| Crystal | Symmetry | Case | expt. | Method | Remark | Result |
|---|---|---|---|---|---|---|
| CuSnO2 | P4mm | - | - | DFT (LDA) | - | mean Fermi velocity 3.522 10⁵ m/s |
| zinc-blende ZnSe | - | (1 1 0) face, 15.9 Å thick film | electron affinity = 4.12 eV ((110) face, photoemission ionisation energy minus band gap) | DFT-PBE | - | electron affinity 4.0 eV |
| scandium gallium aluminum oxide (ScGa2AlO6) | R3, no. 146 | neutral Ga_Al defect, relative to the pure elements, supercell of 40 atoms | - | MACE-MPA-0 (machine-learned potential) | - | formation energy 2.9 eV |
| Fe3Co2Ni | P4/mmm | - | - | PET-OMat-S (machine-learned potential) | - | shear modulus (Hill average) 36.16 GPa; Young's modulus (Hill average) 101.0 GPa; elastic constant C11 171.7 GPa; elastic constant C12 170.9 GPa; elastic constant C13 150.7 GPa; elastic constant C33 184.4 GPa |
| rock-salt PbTe | Fm-3m | neutral F interstitial, 32-atom cell, Te-rich | - | DFT-PBE | - | formation energy -1.9 eV |
| Ti3CN2 | P-3m1, no. 164 | B_N defect, B doping level: 12.5% | - | DFT-r2SCAN | - | lattice constant a 3.030 Å; lattice constant c 7.418 Å; mean distance from the doped site to its 6 nearest neighbours 2.156 Å; change in volume per atom 1.415 % |
| Hg2Cd3SeTe4 | I-4m2, no. 119 | (1 0 0) face, 4.6 Å thick film | - | WC | doubtful: it includes the strain energy of another functional's geometry | surface energy 0.3 J/m2 |
| lautite (CuAsS) | - | (0 0 1) face, 8.1 Å thick film | - | PET-OMat-S (machine-learned potential) | - | surface energy 0.9 J/m2 |